Task: estimate the r2SCAN result for the (100) surface plane of TiSi2-type titanium digermanide (8.7 Å film).
Answer: WF 4.03 eV

Q: What does PBE+D3(BJ) give for a 2D slab of arsenic in Cmce, #64 (1 layer)?
A: The cleavage energy is 0.63 J/m^2.

Q: What does PBEsol give for the (100) surface plane of BaSrBi in Imm2, #44 (10.3 Å film)?
A: The WF is 2.37 eV.

Q: What does PBEsol give for aluminum in I4/mmm, #139?
A: The atomic volume is 16.2 Å^3/atom.
Measurements on Al (Fm-3m) find a volume of 16.60 Å³/atom (diffraction).

Q: What does LDA give for the (010) surface plane of GaAl₂As₃ in Imm2, #44 (18.3 Å film)?
A: The theoretical band-gap energy is 0.91 eV.

Task: estimate the WC result for the (100) surface plane of body-centered tetragonal indium (5.0 Å film) (remark: doubtful: it includes the strain energy of another functional's geometry).
Answer: surface energy σ 0.55 J/m^2
Experiment gives In (I4/mmm) a mean surface energy of 0.674 J/m² (high temperature, near melting point).

Task: estimate the PBEsol result for CoCu₃Al₂ in R3̄m, #166.
Answer: lattice parameter a 3.856 angstrom, c 19.99 angstrom, density 5.875 g/cm^3, average nearest-neighbor distance ⟨dNN⟩ 2.356 angstrom and minimum distance between any two atoms 2.316 angstrom

Task: estimate the PBEsol result for NiAl₂ in P3̄m1, #164.
Answer: N(E) within ~0.4 eV of EF 0.445 states/eV per atom